First-principles data

Within GW (G₀W₀@PBE), rhombohedral MoSTe in R3m is found to have a calculated electronic band gap of 0.6 eV.
Ga3P2Sb in P3m1 was studied in MS2 (remark: doubtful: the gap is so narrow that the bands may be crossed or inverted), where its calculated electronic band gap equals 0.1 eV. As measured, Ga3P2Sb (alloy, F-43m) has a band gap of 1.7 eV (film, spectroscopic ellipsometry).
Within WC, tetragonal Ba3RhNbO7 in I4mm ((100) in-plane biaxial strain of +2.4%, no out-of-plane cell relaxation) is found to have a calculated electronic band gap of 0.0 eV.
monoclinic SnGeSiN4 in Pm ((001) biaxial strain, ε = +1%) was studied in HSE06@PBE, where its calculated electronic band gap equals 2.8 eV.
A sheet of HfZrTe2Se2 (-0.8% biaxial strain in its plane) was studied in PBE, where its calculated electronic band gap equals 0.0 eV.
Within HSE06, monoclinic KFeTe2 in C2/c ((010) biaxial strain, ε = -1.5%) is found to have a calculated electronic band gap of 1.2 eV.
Within PW91, trigonal CdGe2Te3 in P-3m1 is found to have a calculated electronic band gap of 0.0 eV.
Within HSE06@PBE, tetragonal KTlTeCl6 in P42/mmc (under 3 GPa pressure) is found to have a calculated electronic band gap of 2.8 eV.